Q: What does PET-MAD-S 1.6 (machine-learned potential) give for the (110) surface of γ-TiAl (P4/mmm) (8.0 Å film)?
A: The γ_surf is 1.90 J m⁻².

Task: estimate the DFT-PBEsol result for AlFe2Co3 intermetallic (#164).
Answer: average volume per atom 11.1 Å3/atom

Task: estimate the DFT-PBEsol result for a (010) film of PdIn2 (about 7 Å thick ({100} on the underlying tetragonal axes), with Ga for the outermost In) (remark: doubtful).
Answer: DOS within ~0.2 eV of E_F 0.381 states/eV per atom

Q: What does DFT (LDA) give for a manganese atom occupying a cobalt lattice site in potassium cobalt oxide (KCoO2) (#67) (1 out of 8) (remark: doubtful)?
A: The computed ε(lowest unoccupied) − ε(highest occupied) is 0.000 eV.

Task: estimate the DFT (LDA) result for 2H delafossite copper indium oxide.
Answer: formation energy -1.40 eV per atom

Task: estimate the DFT-PBEsol result for the (0001) surface of hcp zinc metal (film thickness 7.2 Å).
Answer: electron work function 4.50 eV
Experiment gives it a work function of 4.4 eV (single crystal, (0001) face, photoemission).

Q: What does DFT-PBE give for A7 elemental antimony (ε_biaxial = +1.5%, strain plane (0001))?
A: The DOS within ~0.4 eV of E_F is 0.247 states/eV per atom.

Task: estimate the DFT-PBEsol result for a neutral missing gallium atom in zincblende gallium(III) antimonide (supercell of 32 atoms).
Answer: mean outward relaxation of the nearest neighbours around the defect -0.390 Å and largest host-atom relaxation distance 0.390 Å

Task: estimate the DFT-HSE06 result for a titanium atom occupying a vanadium lattice site in potassium manganese vanadium oxide (K2MnV2O7) (#113) (1 out of 4) (remark: doubtful).
Answer: computed largest spacing between adjacent energy levels near the Fermi level 1.552 eV

Q: What does DFT (LDA) give for a freestanding sheet of orthorhombic stannous sulfide (#62) (2-layer slab)?
A: The electron affinity is 3.68 eV.
Experimentally, SnS (Pnma) has an electron affinity of 3.65 eV (single crystal, 300 K, XPS and IPES).

Q: What does WC give for an aluminum atom occupying an indium lattice site in iron indium carbide (Fe3InC) (#221) (25% Al doping)?
A: The DOS within ~0.4 eV of E_F is 0.991 states/eV per atom, the spin polarization near E_F is -38.74 %, the net magnetic moment of the simulation cell (spin only) is 12.16 μB and the maximum local spin moment is 1.071 μB.

Task: estimate the PET-OMat-S (machine-learned potential) result for the (001) surface of TiSi2-type titanium digermanide (film thickness 13.1 Å).
Answer: γ_surf 1.32 J m⁻²

Task: estimate the PET-OMat-S (machine-learned potential) result for AlB3Ga2N6 (#8).
Answer: shear modulus (VRH average) 128.8 GPa, Young's modulus E in the Hill approximation 325.8 GPa, highest zone-center phonon frequency of the computed cell 1034 1/cm, mixing enthalpy with respect to R3m GaBN2 and R3m AlBN2 -1.861 meV/atom, Poisson's ratio from the Hill-averaged bulk and shear moduli 0.265 and H_V (empirical estimate) 19.45 GPa

Task: estimate the PBE+D3(BJ) result for tantalum rhenium molybdenum sulfide (Ta2ReMoS8) (#8).
Answer: calculated density 7.079 g/cm³, average nearest-neighbor distance 2.406 Å, unit-cell parameter a 11.14 Å, unit-cell parameter b 6.430 Å, c-axis length 6.961 Å and angle β between the conventional lattice vectors a and c 122.1 °

Q: What does MACE-MPA-0+D3(BJ) (machine-learned potential) give for a neutral missing bismuth atom (3-fold site) in bismuth(I) chloride (#12) (24-atom supercell, Cl-rich conditions)?
A: The formation energy is -0.44 eV.

Task: estimate the DFT-PBEsol result for a neutral missing magnesium atom (next to 10 Cu and 2 Mg) in Mg3Cu5 intermetallic (#21) (32-atom supercell, Mg-rich conditions).
Answer: formation energy 1.26 eV

Task: estimate the DFT-PBEsol result for HfZrTiN3 (C2).
Answer: DOS within ~0.4 eV of E_F 0.386 states/eV per atom

Task: estimate the DFT-PBE result for tantalum vanadium carbide (TaVC) (#156) (remark: without LO-TO splitting).
Answer: top zone-centre optical mode 646 1/cm

Q: What does DFT-PBE give for a neutral O vacancy (site 1 of 2) in BaSrHf2O6 (Cmmm) (30-atom cell, from the pure elements)?
A: The formation energy is 6.54 eV.

Task: estimate the DFT-PBEsol result for zirconium vanadium selenide (ZrVSe4) (#7).
Answer: formation energy -0.86 eV per atom

Task: estimate the DFT-PBE result for t-zirconium(IV) oxide.
Answer: unit-cell parameter a 3.623 Å, c-axis length 5.280 Å, calculated density 5.905 g/cm³, average nearest-neighbor distance 2.080 Å and mean interatomic distance between zirconium and its 4 nearest neighbouring atoms 2.080 Å
In the lab, ZrO2 (P42/nmc) shows a = 5.11 Å (tetragonal, face-centred fluorite-type cell) and a density of 6.1 g/cm³ (tetragonal).

Task: estimate the MACE-MPA-0 (machine-learned potential) result for SSeTeZn3 (#156).
Answer: formation energy -0.63 eV per atom

Q: What does DFT-PBEsol give for the (11-20) surface of Pb5SSe2Te2 (R3m) (6.6 Å film)?
A: The computed bandgap energy is 0.51 eV.

Q: What does DFT-r2SCAN give for the (100) surface of cobalt nickel silicide (Co2NiSi6) (#139) (film thickness 3.8 Å)?
A: The DOS within ~0.2 eV of E_F is 0.429 states/eV per atom.